Simulation summary

| Formula | Symmetry | measured | Method | Remark | Result |
|---|---|---|---|---|---|
| tetragonal Cu<sub>2</sub>ZnHfTe<sub>4</sub> | P-42m, No. 111 | - | HSE06 hybrid DFT | - | calculated minimum direct band gap 2.38 eV |
| cubic Sr<sub>4</sub>GeP<sub>4</sub> | P-43n, No. 218 | - | HSE06 hybrid DFT | - | calculated minimum direct band gap 1.74 eV |
| trigonal Pb<sub>2</sub>SeI<sub>2</sub> | P-3m1, No. 164 | - | HSE06 hybrid DFT | - | calculated minimum direct band gap 1.86 eV |
| Na9H4F5 | C2/m | - | HSE06+D3 | - | calculated minimum direct band gap 5.94 eV; density 2.34 g cm⁻³; energy above the lowest-energy combination of other phases 5 meV atom⁻¹ |
| rhombohedral RbBr<sub>2</sub>Cl | R3m, No. 160 | - | HSE06 hybrid DFT | - | calculated minimum direct band gap 3.50 eV |
| KSn2Br5 | I4/mcm | - | HSE06 hybrid DFT | - | calculated minimum direct band gap 3.15 eV |
| BiI2Br | Pnma | - | HSE06 hybrid DFT | - | calculated minimum direct band gap 2.41 eV |
| orthorhombic BeIBr | Cmmm, No. 65 | - | HSE06 hybrid DFT | - | calculated minimum direct band gap 5.05 eV |
| Cs2AgGaF6 | R-3m | - | HSE06 hybrid DFT | - | calculated minimum direct band gap 4.96 eV |
| hexagonal Cs<sub>3</sub>Ir<sub>2</sub>Br<sub>9</sub> | P6<sub>3</sub>/mmc, No. 194 | - | HSE06 hybrid DFT | - | calculated minimum direct band gap 2.84 eV; calculated energy gap including spin-orbit interaction 2.61 eV |
| tetragonal CaNd<sub>3</sub>ON<sub>3</sub> | P4/mmm, No. 123 | - | HSE06 hybrid DFT | 4f levels left out | calculated minimum direct band gap 0.75 eV |
| monoclinic AlSb<sub>2</sub>S<sub>4</sub>Cl | C2/m, No. 12 | - | HSE06 hybrid DFT | - | calculated minimum direct band gap 2.13 eV; calculated energy gap including spin-orbit interaction 1.99 eV |
| O3-NaRhO2 | R-3m | band gap = 1.8 eV (298 K, UV-vis diffuse reflectance) | HSE06 hybrid DFT | - | calculated minimum direct band gap 3.34 eV |
| orthorhombic Li<sub>2</sub>Zn<sub>2</sub>TlP<sub>3</sub> | Imm2, No. 44 | - | r2SCAN meta-GGA | - | calculated minimum direct band gap 0.83 eV |
| rhombohedral CsYTe<sub>2</sub> | R-3m, No. 166 | - | HSE06 hybrid DFT | - | calculated minimum direct band gap 2.53 eV |
| monoclinic AgCdI<sub>3</sub> | Cc, No. 9 | - | HSE06 hybrid DFT | - | calculated minimum direct band gap 2.93 eV; density 4.80 g cm⁻³; energy above the lowest-energy combination of other phases 16 meV atom⁻¹ |